{"formula": "spinel MnRh2O4", "case": "(001)-plane biaxial strain: +2.4%, cell clamped out of plane", "xc": "CHGNet 0.3.0 (machine-learned potential)", "energy relative to the unstrained cell [meV/atom]": 10.42, "mean in-plane stress, positive in tension [GPa]": 5.954}
{"formula": "Tc2Al", "sg": "I4/mmm, #139", "xc": "PBEsol", "remark": "without LO-TO splitting", "highest zone-center phonon frequency [cm-1]": 346}
{"formula": "Ti3Pd5", "sg": "P4/mmm", "xc": "r²SCAN+rVV10", "density of states within about 0.2 eV of the Fermi level [states/eV per atom]": 0.604}
{"formula": "Na3PSe3", "sg": "P2_13, #198", "xc": "PET-OMAD-S (machine-learned potential)", "bulk modulus [GPa]": 20}
{"formula": "SiGe", "sg": "P6_3/mmc, #194", "xc": "GFN1-xTB (tight binding)", "density of states within about 0.2 eV of the Fermi level [states/eV per atom]": 0.468, "mean Fermi velocity [10⁵ m/s]": 6.437, "energy relative to the I-4m2 structure [meV/atom]": -55.82}
{"formula": "FeCo2Pt", "sg": "P2/m, #10", "xc": "optB86b-vdW", "formation energy [eV/atom]": -0.03}
{"formula": "CaZn3O4", "sg": "R3m, #160", "xc": "PBEsol", "mean electron effective mass [m_e]": 0.21}
{"formula": "Y2ScInN4", "sg": "Cm, #8", "case": "(001) biaxial strain, ε = -1%", "xc": "r2SCAN", "energy relative to the unstrained cell [meV/atom]": 3.003, "mean in-plane stress, positive in tension [GPa]": -3.692}
{"formula": "hexagonal BaTiO3", "sg": "P6_3/mmc, #194", "case": "uniaxial [1-100] strain of +2%", "xc": "PET-MAD-S 1.6 (machine-learned potential)", "volume [Å³/atom]": 13.3, "experiment": "unstrained BaTiO3 (P63/mmc): volume 13.21 Å³/atom (296 K, diffraction)"}
{"formula": "MnFe3", "sg": "P-6m2", "xc": "PET-OMat-S (machine-learned potential)", "energy relative to the Cmmm structure [meV/atom]": 5.31}
{"formula": "ScInN2", "sg": "R-3m, #166", "case": "uniaxial [1-100] strain of +2.4%", "xc": "PBE", "lowest optical phonon at the zone centre (negative if imaginary) [cm⁻¹]": 113.0, "mean electronic relative permittivity": 9.373}
{"formula": "ZnCd5Te6", "sg": "P31m, #157", "case": "(0001) biaxial strain, ε = +2%", "xc": "r2SCAN", "calculated band gap [eV]": 1.16}
{"formula": "α-quartz GeO2", "sg": "P3_221, #154", "case": "(10-10) biaxial strain, ε = +2%", "xc": "PBE", "volume [Å³/atom]": 14.7, "experiment": "unstrained GeO2 (P3121): volume 13.54 Å³/atom (298 K, diffraction)"}
{"formula": "Sn3N4", "sg": "I-43d, #220", "xc": "r2SCAN", "lowest optical phonon at the zone centre (negative if imaginary) [cm⁻¹]": 82.86}
{"formula": "zinc-blende HgSe", "sg": "F-43m, #216", "xc": "PBEsol", "volume [Å³/atom]": 28.8, "experiment": "volume 27.98 Å³/atom (diffraction)"}
{"formula": "LiH", "sg": "Fm-3m", "case": "+1.6% uniaxial strain along [111]", "xc": "PBEsol", "energy relative to the unstrained cell [meV/atom]": 0.415, "uniaxial stress, positive in tension [GPa]": 1.618}
{"formula": "Ga2S2Te", "sg": "I41md", "xc": "MACE-MPA-0+D3(BJ) (machine-learned potential)", "formation energy [eV/atom]": -0.62}
{"formula": "InNa3Se2", "sg": "Pmmm, #47", "case": "at 0.5 gigapascals", "xc": "r2SCAN", "lattice constant a [Å]": 4.082, "lattice constant c [Å]": 8.348, "longest distance from Se to its first shell of neighbours [Å]": 2.966}
{"formula": "Th3Si2", "sg": "P4/mbm", "xc": "r2SCAN", "lowest optical phonon at the zone centre (negative if imaginary) [cm⁻¹]": 65.68}
{"formula": "Al12As9SbP2", "sg": "Pm", "xc": "PBE", "calculated band gap [eV]": 1.29}
{"formula": "W3AlC2", "sg": "P6_3/mmc, #194", "case": "uniaxial [0001] strain of -0.8%", "xc": "PBEsol", "density of states within about 0.4 eV of the Fermi level [states/eV per atom]": 0.643, "energy relative to the unstrained cell [meV/atom]": 0.718, "uniaxial stress, positive in tension [GPa]": -2.361}
{"formula": "HfZrGe2O8", "sg": "Pmm2, #25", "case": "at 2 gigapascals", "xc": "GLLB-SC", "calculated band gap [eV]": 2.75}
{"formula": "CdSe", "sg": "P3_221, #154", "xc": "PBE+D3(BJ)", "elastic constant C33 [GPa]": 69.30, "elastic constant C44 [GPa]": 15.84}
{"formula": "SnTiS4", "sg": "P-3m1, #164", "xc": "PBE+D3(BJ)", "bulk modulus [GPa]": 40}
{"formula": "ZrSnSe2Te2", "case": "sheet, -3% biaxial strain in its plane", "xc": "PBEsol", "density of states within about 0.2 eV of the Fermi level [states/eV per atom]": 0.259, "energy relative to the unstrained cell [meV/atom]": 17.36, "mean in-plane stress, positive in tension [N/m]": -2.167}
{"formula": "Mn2CoPd", "sg": "P4/mmm, #123", "case": "uniaxial [001] strain of +2%", "xc": "PBEsol", "net magnetic moment [μB/atom]": 2.25}
{"formula": "Pb2SnTiS6", "sg": "Amm2", "xc": "PBEsol", "longest distance from Ti to its first shell of neighbours [Å]": 2.330}
{"formula": "Ga-I", "case": "(001) biaxial strain, ε = -3.6%", "xc": "PBEsol", "remark": "doubtful", "lattice constant b [Å]": 7.372, "lattice constant c [Å]": 4.651, "longest distance from Ga to its first shell of neighbours [Å]": 2.702, "experiment": "Ga (Cmce): a = 4.511, b = 7.645, c = 4.517 Å (diffraction, on the paper's own axes)"}
{"formula": "PtMo2ReS8", "sg": "P3m1, #156", "xc": "PBE", "density of states within about 0.4 eV of the Fermi level [states/eV per atom]": 0.432, "largest spin moment on one atom [μB]": 0.000}
{"formula": "SnGeSi14", "sg": "P-42m", "xc": "PBEsol", "volume [Å³/atom]": 21.2}
{"formula": "HfWCSi", "sg": "R3m, #160", "case": "(0001) biaxial strain, ε = +0.8%", "xc": "PBEsol", "calculated band gap [eV]": 0.00}
{"formula": "α-GeTe", "sg": "R3m", "xc": "rSCAN", "volume [Å³/atom]": 27.9, "experiment": "GeTe (Fm-3m): volume 27.16 Å³/atom (diffraction)"}